Compound & Symmetry & System & Functional & Remark & Result & lab value \\
\hline
LiInCr4S8 & F-43m & - & r2SCAN & - & atomic volume 18.9 Å³ per atom & - \\
AlTi7N8 & Fm-3m & - & PBEsol & - & atomic volume 9.2 Å³ per atom & - \\
KBa3Ga5Se10Cl2 & P1 & - & r²SCAN+rVV10 & - & atomic volume 27.6 Å³ per atom & - \\
LaNiCuSi2 & I-4m2 & - & r2SCAN & - & compression modulus 122 GPa & - \\
Th2Mo2C3 & C2/m & - & r2SCAN & - & E_form -0.39 eV atom⁻¹ & - \\
HgInPSe & R3m & - & a search for surface states (r²SCAN+rVV10) & - & calculated intrusion of empty surface bands into the bulk gap 0.00 eV; calculated band gap narrowing due to occupied surface states 0.00 eV; calculated part of the energy gap E_g taken up by surface states 0.00 eV & - \\
Cu2MoBr6 & R-3 & - & r²SCAN+rVV10 & - & shear modulus G 4 GPa; E 12 GPa & - \\
Ca3H5Cl & Cmcm & - & the study of doping limits (r²SCAN, against HSE06's band edges) & - & n-type doping limit below the conduction band minimum -0.06 eV; p-type Fermi-level pinning energy above the valence-band maximum 1.81 eV & - \\
Sc4GeSe3 & Pm-3m & - & r²SCAN+rVV10 & - & net magnetic moment μ 0.00 Bohr magnetons per atom & - \\
pyrochlore Y2Mn2O7 & - & (211)-oriented surface & r²SCAN+rVV10 & a learned potential puts a cut that couldn't be used 0.44 J/m² lower & electron affinity E_ea calculated with a semilocal XC functional 4.07 eV; ionisation potential from a semi-local functional 5.90 eV & - \\
Sm2As4O9 & P-1 & - & PBE0 & - & atomic volume 15.7 Å³ per atom & - \\
cubic BaPbO3 & Pm-3m & - & r²SCAN+rVV10 & - & shear modulus G 74 GPa; E 186 GPa & - \\
RaHfO3 & Pm-3m & - & r2SCAN & - & compression modulus 168 GPa & - \\
L10 NiPt & - & (101)-oriented surface & r2SCAN & - & E_ad of H using r²SCAN -0.431 eV & - \\
Mn5Ge3 & P6_3/mcm & - & r2SCAN & - & lowest E_f (antisite pair) 1.94 eV & - \\
Cd2SnGeN4 & Pmn2_1 & - & r2SCAN & - & calculated density 6.86 g/cm³; E_compound − E_competing phases 94 meV/atom; atomisation energy per atom 3.52 eV atom⁻¹ & - \\
ε-AuSn2 & - & - & r2SCAN & - & atomic volume 24.6 Å³ per atom & volume 23.88 Å³/atom (diffraction) \\
VNiB & Cmcm & (010)-oriented surface & the study of adsorption in the RPA (on RPBE's orbitals and structures) & - & E_top − E_other for CO (RPA, most favorable other site) 0.03 eV & - \\
BaPr2NiO5 & Immm & - & r2SCAN & - & E_form -2.88 eV atom⁻¹ & - \\
La2Al3Si & Pmm2 & (010)-oriented surface & RPBE & - & RPBE molecular adsorption energy of CO -2.17 eV & - \\
TaNb2O6 & P21/c & - & r2SCAN & - & compression modulus 237 GPa & - \\
Mg4Ti5SiO16 & Cm & - & r²SCANh & - & atomic volume 10.5 Å³ per atom & - \\
InSbSe & Pm & - & G0W0 from r²SCAN & - & calculated G0W0 band gap 1.53 eV & - \\
SrTi2O5 & Cmcm & O vacancy & the study of a defect in HSE06 (with r²SCAN's lattice and size correction) & - & depth of the deepest anion vacancy level from the nearest band edge (HSE06) 0.33 eV & - \\